Simulation summary

Cd₇MgS₄Se₄ (space group P1, No. 1), indium substitutional on cadmium (In_Cd) (site 2 of 7), 1 in 14; PET-OMAD-S (machine-learned potential); energy of substitution 0.45 eV
Ge₂Sb₄STe₇ (space group Cm, No. 8), neutral antisite antimony on the germanium sublattice (Sb_Ge) (6-fold site), 42-atom cell, from the pure elements; PET-MAD-S 1.6 (machine-learned potential) (remark: doubtful: it includes the strain energy of another functional's geometry); formation enthalpy -0.11 eV
In2Te (space group Cmcm), (100) surface, 6.5 Å film; r2SCAN; calculated energy band gap 0.00 eV
cubic BaSi₂, bismuth substitutional on silicon (Bi_Si), 1 in 32; LDA (remark: doubtful); total spin moment ms of the cell 0.186 μB; maximum atom-resolved spin moment 0.006 μB
Mg5SbZn3S9 (space group P1), close pair; HSE06; calculated maximum gap around the Fermi energy 1.733 eV; calculated energy separation between the highest filled and lowest empty states 1.733 eV; pair interaction energy (negative = attractive) -1.293 eV
SnCdNa₂O₄ (space group P2/m, No. 10); HSE06; calculated maximum gap around the Fermi energy 2.812 eV; calculated energy separation between the highest filled and lowest empty states 2.812 eV
Sn₄Ni₃ (space group R3̄m, No. 166), neutral missing nickel atom (v_Ni) (next to 2 Ni and 6 Sn), 28-atom cell; rev-vdW-DF2; DOS within ~0.4 eV of EF 0.421 states/eV per atom
SnCuAg₂Te₄ (space group I4̄2m, No. 121), (1 0 0) facet, 9.2 Å film; HSE06; workfunction 5.11 eV
RbSr2BiO5 (space group Immm), N substituting for O (6-fold site), 1 in 20; r2SCAN+D3(BJ)-ATM; calculated maximum gap around the Fermi energy 1.367 eV; calculated energy separation between the highest filled and lowest empty states 1.367 eV
CrAl2, (001) film, about 12 Å thick, with In for the outermost Al; HSEsol (remark: doubtful); workfunction 4.47 eV
RbLuO2 (space group P63/mmc), neutral Li interstitial, 32-atom cell, from the pure elements; r2SCAN; formation enthalpy 2.62 eV
GaCrMg₁₄ (space group P6̄m2, No. 187), neutral missing magnesium atom (v_Mg) (next to 2 Ga and 10 Mg), 32-atom cell, from the pure elements; r2SCAN+rVV10 (remark: doubtful: it includes the strain energy of another functional's geometry); formation enthalpy 1.04 eV
pyrite-type MgTe₂, (1 1 0) facet, 9.9 Å film; revTPSS; ionisation energy 5.05 eV
Cu3AgIn4Te8 (space group R3m); PET-MAD-S 1.6 (machine-learned potential); E_f -0.33 eV/atom
hexagonal GaInO₃, nickel substitutional on indium (Ni_In), 1 in 6; r2SCAN; total spin moment ms of the cell 1 μB; maximum atom-resolved spin moment 1.026 μB
AlAuMoTi (space group Pmmm, No. 47); r2SCAN; DOS within ~0.4 eV of EF 0.598 states/eV per atom
Cu₂AuY₃Mg₃ (space group P6̄2m, No. 189); PBEsol; E_f -0.35 eV/atom
NiC2N2S2 (space group C2/m), neutral N-on-S antisite, 42-atom cell; r2SCAN+rVV10; calculated maximum gap around the Fermi energy 0.741 eV; calculated energy separation between the highest filled and lowest empty states 0.341 eV; vs measured: undoped NiC2N2S2 (C2/m): band gap = 2.5 eV (powder, diffuse reflectance)
TiHfSi₂O₈ (space group Immm, No. 71), (0 0 1) facet, 9.6 Å film; HISS; ionisation energy 8.71 eV
In2Al2AsSb3 (space group P3m1), (11-20) surface, 6.6 Å film; LDA; calculated minimum direct band gap 0.696 eV
Ca2Pt4GaSi3 (space group C222); rev-vdW-DF2; DOS within ~0.4 eV of EF 0.489 states/eV per atom
Sn₆Rh₄Ba (space group I4̄2m, No. 121), (0 0 1) facet, 14.4 Å film; r2SCAN; workfunction 4.20 eV
Sn₄GeSi₇ (space group P1, No. 1); LDA; DOS within ~0.4 eV of EF 0.087 states/eV per atom
Al₄NiY₂Si₂ (space group I4/mmm, No. 139), neutral antisite nickel on the silicon sublattice (Ni_Si), 36-atom cell, from the pure elements; HSE06 (remark: doubtful: it includes the strain energy of another functional's geometry); formation enthalpy 0.05 eV
TlSe-type GaInSe₂, neutral missing indium atom (v_In), 32-atom cell, from the pure elements; r2SCAN (remark: doubtful: a reported test of magnetic order or of stability may not show what is said of it); formation enthalpy 1.27 eV
HfMoN2 (space group Pnma), (010) surface, 6.0 Å film; HSE06; DOS within ~0.2 eV of EF 0.258 states/eV per atom
Ge₂PtS₂Te₂ (space group C2/m, No. 12); PET-OMAD-S+D3(BJ) (machine-learned potential) (remark: doubtful: it relaxed to a cell whose proportions differ from the given one's by over 8%); minimum optical phonon frequency ω_min at the Γ point (imaginary modes negative) 43.83 cm-1
W₂S₃Se (space group Cm, No. 8), two-dimensional (2D) nanosheet, 2 layers; r2SCAN+rVV10; calculated minimum direct band gap 1.478 eV
Sr2Zn3O5, (010) film, about 8 Å thick (on the ordered crystal's own axes), with Hg for the outermost Zn; PBEsol; electron affinity χ 3.90 eV
VTi₃CN₃ (space group R3m, No. 160), (112̄0) facet, 7.4 Å film; r2SCAN; average nearest-neighbor distance ⟨dNN⟩ 1.980 Å; film thickness measured between the outermost atomic centers 6.021 Å; minimum interatomic distance 1.891 Å
Cu₂NiCo (space group R3̄m, No. 166), (112̄0) facet, 3.7 Å film; optB88-vdW; workfunction 4.51 eV
Hf2Pt2InSb (space group I-42d), (110) surface, 6.7 Å film; HSE06 (remark: doubtful: it includes the strain energy of another functional's geometry); surface energy γ 1.92 J/m²